Debye temperature: theory against experiment

Ba3ZnTa2O9 (P-3m1)
- calculated, r2SCAN meta-GGA: 423 K
- lab: 339 K (polycrystal, calorimetric, T^3 fit of the heat capacity)

C14 Laves phase ZrRe2
- calculated, r2SCAN meta-GGA: 284 K
- lab: 301 K (hexagonal C14 Laves (MgZn2-type), calorimetric, low-temperature heat capacity)

cuprite-structure Ag2O
- calculated, MACE-MPA-0 (machine-learned potential): 91.82 K
- calculated, GGA-PBE: 61.57 K
- lab: 90 K

Ca3Cr2Si3O12 (Ia-3d)
- calculated, r2SCAN+U: 746 K
- lab: 733 K (single crystal, from elastic constants, mean sound speed from measured single-crystal elastic constants)

L1₁-ordered PtCu
- calculated, SevenNet-l3i5 (machine-learned potential): 268.4 K
- calculated, EAM (force field): 247.6 K
- calculated, DFT-LDA: 341.9 K
- calculated, GGA-PBEsol: 332.6 K
- calculated, r2SCAN meta-GGA: 318 K
- lab: 314 K (from the low-temperature heat capacity, on a sample with 50.44 at.% Pt)

LaH3 (Fm-3m)
- calculated, r2SCAN meta-GGA: 372 K
- lab: 381 K (calorimetric, low-temperature heat capacity)
- lab: 241.5 K (cubic, calorimetric)

ThB6 (Pm-3m)
- calculated, r2SCAN meta-GGA: 650 K
- lab: 398 K (CaB6 type, diffraction, average mass model, room temperature to 1000 C)
- lab: 530 K (diffraction, x-ray)

La3HfSb5 (P63/mcm)
- calculated, r2SCAN+rVV10: 238 K
- lab: 232 K (calorimetric, relaxation calorimetry)

LiInSe2 (Pna21)
- calculated, r2SCAN+rVV10: 202 K
- lab: 265 K (calorimetric, adiabatic microcalorimetry from 2 K)

Sr3NiRhO6 (R-3c)
- calculated, r2SCAN+U: 440 K
- lab: 290 K (polycrystal, calorimetric, relaxation calorimetry)

NaI (Fm-3m)
- calculated, HSE06 hybrid DFT: 160 K
- calculated, GGA-PBEsol: 160.8 K
- calculated, DFT-LDA: 172.2 K
- calculated, r2SCAN meta-GGA: 169 K
- calculated, GGA-PBE: 155 K
- calculated, AM05: 151 K
- calculated, optB88-vdW: 167 K
- calculated, PBE0: 160 K
- lab: 164 K (rocksalt, calorimetric, low-temperature limit)

LaRhAl4Si2 (P4/mmm)
- calculated, PET-MAD-S 1.6 (machine-learned potential): 450.8 K
- calculated, PET-OMat-S (machine-learned potential): 407.5 K
- calculated, HSE06 hybrid DFT: 425.5 K
- calculated, r2SCAN meta-GGA: 432 K
- calculated, GGA-PBEsol: 429.8 K
- calculated, PET-OMAD-S (machine-learned potential): 408.6 K
- lab: 391 K (calorimetric, T^3 term of the heat capacity below 7 K)